DFT results

Task: estimate the r²SCAN+U+rVV10 result for Mn2(SeO3)(SeO4) (space group R3).
Answer: volume 14.3 Å³/atom

Q: What does r²SCAN+rVV10 give for BaGa2Te4 (space group Cccm)?
A: The net magnetic moment μ is 0.00 μB per atom.

Q: What does r²SCAN+rVV10 give for PdGeS (space group P213)?
A: The theoretical density is 6.84 g/cm3, the energy relative to the most stable decomposition products is 23 meV atom⁻¹ and the cohesive energy is 4.35 eV/atom.

Q: What does r²SCAN give for La2RuOsGe2 (space group P-4m2)?
A: The theoretical density is 8.87 g/cm3, the energy relative to the most stable decomposition products is 59 meV atom⁻¹, the cohesive energy is 5.65 eV/atom and the Fermi-level density of states is 0.79 per eV per atom.

Q: What does GGA-PBE give for Hf4Ta2V7Mo5 (space group C2/m)?
A: The bulk modulus B_0 is 186 GPa.

Task: estimate the r²SCAN result for barium beryllium fluoride (BaBeF4) (space group I41/a).
Answer: theoretical density 4.40 g/cm3, energy relative to the most stable decomposition products 36 meV atom⁻¹ and cohesive energy 5.46 eV/atom

Task: estimate the HSE result for Co7O8 (space group Fm-3m).
Answer: E_g^HSE06 0.00 eV

When MgSO4 (Cmcm) is measured, the formation enthalpy is -1284.9 kJ/mol (298 K).
Q: What does r²SCAN give for anhydrous magnesium sulfate (MgSO4) (space group Cmcm)?
A: The formation energy from the elements is -2.12 eV/atom.

Task: estimate the r²SCAN result for CdPt3O6 (space group Cmmm).
Answer: volume 11.7 Å³/atom

Q: What does G0W0@r²SCAN give for caesium hexachlorogermanate (Cs2GeCl6) (space group Fm-3m)?
A: The calculated difference between the direct and fundamental G0W0 band gaps without excitonic effects is 0.00 eV.

Q: What does r²SCAN+U give for PtVCl6 (space group R-3)?
A: The formation energy from the elements is -0.93 eV/atom.

Q: What does r²SCAN give for Mg3Co4Ge4 (space group Immm) (spin-restricted)?
A: The theoretical density is 6.25 g/cm3, the cohesive energy is 3.65 eV/atom and the Fermi-level density of states is 0.77 per eV per atom.

Q: What does r²SCAN give for PaO2F (space group Fm-3m)?
A: The shear modulus is 72 GPa and the E is 199 GPa.

Measurements on AgF2 (Pbca) find a volume of 13.80 Å³/atom (diffraction).
Task: estimate the r²SCAN+rVV10 result for argentic fluoride (AgF2) (space group C2/m).
Answer: volume 13.2 Å³/atom

Q: What does GGA-PBE give for NiCN2 (space group P63/mmc)?
A: The shear modulus is 50 GPa and the E is 132 GPa.

Q: What does r²SCAN+rVV10 give for CaHSBr (space group P63mc)?
A: The formation energy from the elements is -1.52 eV/atom.

Q: What does r²SCAN+rVV10 give for NaMn2AsTe (space group P21/m)?
A: The maximum atomic magnetic moment μ_max is 4.14 Bohr magnetons, the saturation magnetisation μ_0M_s is 0.00 T and the energy of the lowest non-ferromagnetic order relative to the ferromagnetic state is -288 meV per magnetic atom.

Task: estimate the a Pourbaix diagram (r²SCAN+D4, with tabulated energies of ions and oxides) result for RhSbSe (space group Pca21).
Answer: max. dissolved or volatilized atom fraction (O and H not counted, pH 7, E = −0.7 to 0.7 V) 33 %, volume of O-bearing solid corrosion products normalised to the parent volume where the parent is least stable in the −0.7 to 0.7 V window at pH 7 1.1 and worst-case Pourbaix instability (pH = 7, E = −0.7 to 0.7 V) 0.36 eV/atom

Task: estimate the HSE result for NaBaPtH3 (space group P63/mmc).
Answer: calculated minimum direct energy gap 2.51 eV, theoretical density 6.09 g/cm3 and energy relative to the most stable decomposition products 26 meV atom⁻¹

Q: What does GGA-PBE give for Ba2MgSb2 (space group Ibam)?
A: The net magnetic moment μ is 0.00 μB per atom.

Task: estimate the r²SCAN result for La4Cd2As5 (space group P-3m1).
Answer: volume 27.6 Å³/atom

Task: estimate the r²SCAN result for SrBeNBr (space group Cmce).
Answer: bulk modulus B_0 39 GPa

Task: estimate the r²SCAN result for SrFe2Sb2 (space group I4/mmm).
Answer: theoretical density 6.05 g/cm3, energy relative to the most stable decomposition products 140 meV atom⁻¹, cohesive energy 3.58 eV/atom and Fermi-level density of states 0.08 per eV per atom

Q: What does r²SCAN+D4 give for ordered PBr1.5Cl1.5 (space group P1)?
A: The net magnetic moment μ is 0.00 μB per atom.